Computed values

According to DFT (r2SCAN), LiMgMn₂S₄ (Imma) (remark: the magnetic order is undecided) has a net magnetization of 0.00 μB per atom.
At the DFT (r2SCAN) level, calcium selenite (CaSeO₃) (P4₁) shows a ΔE_f of -1.96 eV/atom.
At the r2SCAN+U level, CsCuVF₆ (C2/c) shows a calculated electronic band gap of 0.73 eV.
According to r2SCAN+rVV10, BaMo(PO₄)₂ (C2/m) has a ΔE_f of -2.63 eV/atom.
According to r2SCAN+U, FeSbO4 (I41md) has a shear modulus G of 103 GPa and an E-modulus of 265 GPa.
At the DFT-PBE level, defect chalcopyrite manganese gallium selenide shows a calculated direct gap E_g^dir of 1.24 eV. In experiments on it, the band gap is 2.67 eV (defective chalcopyrite, single crystal, 0 K, temperature-dependent optical absorption).
At the r2SCAN+U level, wulfenite (lead(II) molybdate) shows a cell volume per atom of 15.0 A^3/atom. Measurements on it find a volume of 14.90 Å³/atom (diffraction).
According to a study of an altermagnet's splitting in HSE06 (with r2SCAN+U's k-mesh correction), double perovskite Ca₂CrTaO₆ has a mean altermagnetic spin-splitting energy calculated with the HSE06 hybrid functional of 0.013 eV.
At the r2SCAN+U level, AlWF₆ (P-1) shows a cell volume per atom of 12.4 A^3/atom.
At the r2SCANh level, MgSnO3 (R3c) shows a calculated direct gap E_g^dir of 4.27 eV and a mass per unit volume of 5.76 g/cm³.
According to DFT (r2SCAN), LiNbIrSn (F-43m) has a shear modulus G of 52 GPa and an E-modulus of 140 GPa.
At the r2SCAN+rVV10 level, PbNb(BF₄)F₆ (P1) shows a ΔE_f of -3.13 eV/atom.
According to DFT (r2SCAN), Sr3Co2O6 (Immm) has a cell volume per atom of 13.4 A^3/atom.
At the r2SCAN+rVV10 level, EuCl₂·2H₂O (C2/m) shows a cell volume per atom of 16.0 A^3/atom.
According to DFT (r2SCAN), CsCuSe (P4/nmm) has a net magnetization of 0.00 μB per atom.
At the r2SCAN+U level, Na₂FeBO₄ (Pc) shows a highest magnetic moment on any atom of 3.75 μ_B, a μ_0M_s of 0.00 T and an energy of the lowest non-ferromagnetic order relative to the ferromagnetic state of -10 meV per magnetic atom.